{"compound": "β-BiI", "space_group": "C2/m, #12", "method": "rev-vdW-DF2", "volume [Å³ per atom]": 40.5, "experiment": "volume 39.78 Å³/atom (diffraction)"}
{"compound": "TiSnBa₂O₆", "space_group": "P4/mmm, #123", "system": "Pmmm initial structure", "method": "PBEsol", "energy relative to the P4/mmm structure [meV/atom]": 0.00}